Cs$_{3}$ClBr$_{2}$ (space group P$\bar{3}$m1, #164)
functional: PET-MAD-S 1.6+D3(BJ) (machine-learned potential)
lowest optical phonon at the zone centre (negative if imaginary): 41.32 cm⁻¹

Bi$_{4}$V$_{2}$O$_{11}$ (space group P$\bar{1}$, #2), germanium-for-bismuth substitution ($\mathrm{Ge_{Bi}}$) (site 1 of 2), site fraction 1/8
functional: GGA-PBEsol
net spin moment of the cell: 1 μB
largest spin moment on one atom: 0.337 μB

Sn2TiS4Se2 (space group C2/m)
functional: r²SCAN+rVV10
remark: doubtful: it includes the strain energy of another functional's geometry
energy of formation: -0.80 eV per atom

In7GaAs5Sb3 (space group Pm), neutral In vacancy (site 7 of 7), 32-atom cell, from the pure elements
functional: PET-OMat-S (machine-learned potential)
defect formation energy: 2.18 eV

Fe$_{2}$PtNi (100) surface (space group I$\bar{4}$m2, #119), 5.5 Å thick layer
functional: vdW-DF2
work function: 4.46 eV

YbIr, (110)-oriented film, approximately 12 Å thick
functional: HSE12
calculated band gap: 0.00 eV

Li2TlMnBr6 (space group P-1), neutral Br vacancy (site 2 of 3), 30-atom cell
functional: r²SCAN
net spin moment of the cell: 13 μB
largest spin moment on one atom: 4.234 μB

Gd2Sn2O7 (space group Fd-3m), Sr substituting for Gd, 1 in 8
functional: r²SCAN
calculated widest gap near the Fermi level: 3.546 eV
calculated gap between filled and empty levels: 0.000 eV
experiment: undoped Gd2Sn2O7 (Fd-3m): band gap 4.9 eV (experimental value quoted from Pei et al.)

La$_{2}$Zn$_{2}$AsSbO$_{2}$ (space group P4mm, #99), gallium-for-zinc substitution (GaZn), 12.5% Ga-doped
functional: LDA
calculated gap between filled and empty levels: 0.000 eV

Mg2Ge2SbAs3 (space group C2)
functional: r²SCAN
energy of formation: -0.29 eV per atom

ScZrTi2P2 (space group I4mm)
functional: MACE-MPA-0 (machine-learned potential)
remark: without LO-TO splitting
top optical phonon: 327 cm⁻¹

Ca$_{3}$Mg$_{2}$Al (110) surface (space group P4/mmm, #123), 10.8 Å thick layer
functional: r²SCAN+rVV10
work function: 3.20 eV

Bi$_{2}$Sb$_{2}$S$_{3}$Se$_{3}$ (space group Pmc2$_{1}$, #26)
functional: r²SCAN+D3(BJ)
energy of formation: -0.39 eV per atom

Ca$_{2}$TiRh$_{4}$As$_{3}$ (space group P$\bar{4}$m2, #115), neutral rhodium self-interstitial ($\mathrm{Rh_{i}}$), relative to the pure elements, supercell of 30 atoms
functional: GGA-PBEsol
defect formation energy: 1.44 eV

BaLa$_{2}$FeS$_{5}$ (space group I4/mcm, #140), aluminum-for-iron substitution (AlFe), site fraction 1/4
functional: HSEsol
remark: doubtful
calculated widest gap near the Fermi level: 0.731 eV

KBrF6 (space group R-3m), (11-20) surface, 11.5 Å film
functional: r²SCAN+rVV10
ionization potential: 8.49 eV

MgY$_{3}$Pd$_{4}$ (space group P4/mmm, #123), neutral interstitial boron ($\mathrm{B_{i}}$), relative to the pure elements, supercell of 32 atoms
functional: PET-MAD-S 1.6 (machine-learned potential)
defect formation energy: 1.15 eV

Ag$_{2}$PbTe$_{3}$ (space group Cm, #8)
functional: GGA-PBEsol
volume: 33.4 Å³ per atom

MgLaPd$_{2}$Ge$_{2}$, (10$\bar{1}$0)-oriented film, around 8 Å in thickness, indices relative to the ordered structure's axes, outermost Pd exchanged for Pt
functional: LDA
density of states within about 0.2 eV of the Fermi level: 0.383 states/eV per atom

La$_{3}$Ru$_{2}$Sn$_{7}$ (space group P2/m, #10), neutral vacancy on the lanthanum sublattice (VLa) (next to 4 Ru and 10 Sn), supercell size: 24 atoms
functional: GGA-PBEsol
mean outward shift of the defect site's first shell of neighbours: 0.007 Å
largest shift of a host atom: 0.605 Å

ZrVAg (space group P4/nmm, #129)
functional: r²SCAN
lattice constant a: 3.090 Å
lattice constant c: 11.20 Å
density: 7.766 g/cm³
mean distance to the nearest neighbour: 2.757 Å
shortest distance between two atoms: 2.526 Å

La2YSc (space group Cm), neutral La vacancy (site 2 of 2), 36-atom cell
functional: GGA-PBEsol
mean outward shift of the defect site's first shell of neighbours: -0.024 Å
largest shift of a host atom: 0.251 Å

Sr$_{2}$TaNbN$_{2}$O$_{4}$ (space group I4, #79)
functional: GGA-PBEsol
volume: 13.0 Å³ per atom

Ca$_{2}$Ni$_{3}$P$_{4}$ (space group P$\bar{4}$m2, #115), neutral vacancy on the nickel sublattice (VNi) (site 3 of 3), supercell size: 36 atoms
functional: GGA-PBEsol
density of states within about 0.4 eV of the Fermi level: 0.482 states/eV per atom

Ti$_{5}$Co$_{3}$Al$_{2}$ (space group P4/mmm, #123)
functional: vdW-DF-C09
density of states within about 0.2 eV of the Fermi level: 1.194 states/eV per atom
spin polarisation near the Fermi level: -0.83 %
largest spin moment on one atom: 0.618 μB

WRuCuNi (space group Pmmm, #47)
functional: MACE-MPA-0 (machine-learned potential)
shear modulus (Hill average): 97.37 GPa
Young's modulus (Hill average): 259.3 GPa
energy of mixing from WRuNi2 and WRuCu2 in the P4/mmm structure: 7.376 meV/atom
Poisson's ratio (Hill average): 0.332
longitudinal speed of sound in a polycrystal: 5.464 km/s
transverse speed of sound in a polycrystal: 2.743 km/s

NiHfAs$_{2}$ (100) surface (space group P4/nmm, #129), 5.7 Å thick layer
functional: HSE
calculated band gap: 0.00 eV

Li$_{4}$Mg$_{4}$BiAs$_{3}$ (space group P$\bar{4}$3m, #215)
functional: GGA-PBEsol
bulk modulus: 44 GPa

MgCd5Te6 (space group P-4m2), Se substituting for Te (site 1 of 3), 1 in 12
functional: r²SCAN
substitution energy: -0.31 eV

RhAsTe (010) surface (space group P2$_{1}$/c, #14), 9.3 Å thick layer
functional: GGA-PBEsol
calculated band gap: 0.00 eV

D8m pentavanadium trisilicide
functional: r²SCAN
calculated band gap: 0.00 eV
experiment: band gap 0 eV (metallic, no gap)

Hf$_{6}$O (space group R$\bar{3}$, #148), zirconium-for-hafnium substitution (ZrHf), site fraction 1/24
functional: PET-OMAD-S (machine-learned potential)
substitution energy: -0.03 eV